* ScCsS$_{2}$ (P6$_{3}$/mmc), P = 6 GPa: DD-r2SCANH theoretical smallest direct gap 4.072 eV
* RhAgCaH$_{6}$ (F$\bar{4}$3m): MS2 theoretical smallest direct gap 3.586 eV
* CaTlNaS$_{2}$ (C2/m): GW (G0W0 from HSE06) theoretical smallest direct gap 3.490 eV
* SnHfSSe$_{3}$ (P3m1), P = 2 GPa: CAM-B3LYP theoretical smallest direct gap 4.697 eV
* BN (boron nitride) (F$\bar{4}$3m), +2.4% uniaxial deformation along [111]: HSE06 theoretical smallest direct gap 9.793 eV [experimental value: BN (hexagonal (h-BN), P63/mmc): smallest direct gap 6.45 eV (film, doped, 300 K, photocurrent excitation spectroscopy)]
* KBSiS$_{4}$ (I$\bar{4}$): DD-RSH-CAM theoretical smallest direct gap 5.368 eV
* γ-H4NBr (P4/nmm): MS2 theoretical smallest direct gap 5.036 eV
* Ga$_{2}$Ba$_{2}$O$_{5}$ (C2/m), lattice fixed to that of Ba$_{2}$In$_{2}$O$_{5}$: r2SCAN theoretical smallest direct gap 2.178 eV
* Al$_{2}$Ca$_{2}$Se$_{5}$ (P$\bar{3}$m1), +1.5% (0001) biaxial strain: WC theoretical smallest direct gap 0.607 eV
* Hg$_{2}$ZnS$_{3}$ (Cc): LDA theoretical smallest direct gap 0.157 eV
* KAg2SbSe4 (I-42m): HSE06 (remark: doubtful) theoretical smallest direct gap 1.827 eV
* Mg2ZnN2 (I4/mmm), at 12 GPa: HSE06 theoretical smallest direct gap 1.207 eV
* BSF (R3m), lattice fixed to that of BSeF: LDA theoretical smallest direct gap 3.754 eV
* Cs3KAu2AsP (Pm), +2% biaxial strain in the (001) plane: r2SCAN+SOC theoretical smallest direct gap 1.119 eV
* AgSiP (R3m): SOGGA theoretical smallest direct gap 0.869 eV
* K2BeGeTe4 (I-4): HSE06 theoretical smallest direct gap 2.100 eV